As15 Bi1 In16 (#217) was studied in r2SCAN+rVV10, at 300 K with vibrations, where its volume at 300 K with vibrations by r2SCAN equals 28.82 Å³ per atom.
Hf2PbC (hafnium lead carbide) (#194) was studied in r2SCAN, at 300 K with vibrations, where its volume at 300 K with vibrations by r2SCAN equals 18.10 Å³ per atom.
Within r2SCAN, at 300 K with vibrations, Y3HfN4 (Cmmm) is found to have a volume at 300 K with vibrations by r2SCAN of 13.83 Å³ per atom.
Au3 La2 Sb1 (#25) was studied in r2SCAN+rVV10, at 300 K with vibrations, where its volume at 300 K with vibrations by r2SCAN equals 25.59 Å³ per atom.
Within r2SCAN, at 300 K with vibrations, Ca8Y7Bi8GaSe32 (Cm) is found to have a volume at 300 K with vibrations by r2SCAN of 29.19 Å³ per atom.
When NaHoGeO4 (Pnma) is measured, the volume is 13.85 Å³/atom (diffraction). olivine-type NaHoGeO4 was studied in r2SCAN, at 300 K with vibrations, where its volume at 300 K with vibrations by r2SCAN equals 13.81 Å³ per atom.
Experimentally, LiNbO3 (R3c) has a volume of 10.55 Å³/atom (diffraction). ferroelectric LN was studied in r2SCAN, at 300 K with vibrations, where its volume at 300 K with vibrations by r2SCAN equals 10.76 Å³ per atom.
Al1 B8 Rh18 Zn10 (#127) was studied in r2SCAN, at 300 K with vibrations, where its volume at 300 K with vibrations by r2SCAN equals 12.22 Å³ per atom.
Within r2SCAN, at 300 K with vibrations, monoclinic Sr2ScSbO6 is found to have a volume at 300 K with vibrations by r2SCAN of 13.18 Å³ per atom.